crystal & symmetry & system & theory & calculated smallest direct gap [eV] & measured \\
\hline
wurtzite BP & P63mc & -0.8% uniaxial strain along [11-20] & GLLB-SC & 3.229 & BP (F-43m): smallest direct gap 4.25 eV (film, photo- and electroreflectance) \\